Computed values

[HSE06@PBE] Mo2Se3Te (space group P3m1, trigonal): calculated Eg^dir = 1.539 eV [observed: Mo2Se3Te (alloy, P63/mmc): optical gap 1.42 eV (1 layer, photoluminescence peak)]
[GW (G0W0@PBEsol)] MoSeTe (space group R3m, rhombohedral), under biaxial strain of +1.2% in the (0001) plane: calculated Eg^dir = 1.585 eV
[HSE06 hybrid DFT] HfSSe, isolated sheet: calculated Eg^dir = 2.410 eV
[optB86b-vdW] vacancy-ordered double perovskite Rb2SnBr6 (space group Fm-3m): calculated Eg^dir = 1.131 eV